Simulation summary

Formula	Space group	Case	experimental value	Functional	Result
trigonal ordered Sn₀.₁₂₅Ge₀.₆₂₅Si₀.₂₅	No. 156	point defect As_Si (site 3 of 4), dopant: As, 25%	-	GGA-PBEsol	lattice constant a 4.077 Å; unit cell dimension c 26.43 Å; mean dopant–neighbour distance over the 4 closest atoms 2.467 Å; relative change in mean atomic volume 1.912 %
tetragonal Nb₁₄VSn	No. 123	-	-	r²SCAN	lattice constant a 6.607 Å; unit cell dimension c 6.588 Å
hcp Al	P63/mmc	Sn substituting for Al, 1 in 48	-	r²SCAN	lattice constant a 2.828 Å; unit cell dimension c 4.697 Å; mean dopant–neighbour distance over the 12 closest atoms 2.925 Å; relative change in mean atomic volume 1.566 %
orthorhombic ordered BaSe₀.₈Te₀.₂	No. 71	-	-	HSE	lattice constant a 4.741 Å; unit-cell parameter b 6.736 Å; unit cell dimension c 23.76 Å; calculated density 4.945 g/cc; average nearest-neighbor distance 3.319 Å; shortest interatomic distance 3.294 Å
trigonal Fe₅Sn	No. 164	-	-	GGA-PBEsol	lattice constant a 4.087 Å; unit cell dimension c 5.149 Å
hexagonal Ba₂Mg₂Sb₂O	No. 194	-	-	GGA-PBEsol	lattice constant a 4.748 Å; unit cell dimension c 19.92 Å
B19 VPt	Pmma	-	a = 4.413, b = 2.693, c = 4.767 Å (X-ray powder diffraction, on the paper's own axes)	r²SCAN	lattice constant a 4.376 Å; unit-cell parameter b 2.681 Å; unit cell dimension c 4.777 Å; calculated density 14.57 g/cc; average nearest-neighbor distance 2.664 Å; average distance between V and its 12 nearest neighbours 2.702 Å
tetragonal Ba₂CoSi₂O₇	No. 113	point defect Ni_Co, site fraction 1/4	-	r²SCAN	lattice constant a 8.237 Å; unit cell dimension c 5.399 Å; relative change in mean atomic volume -0.057 %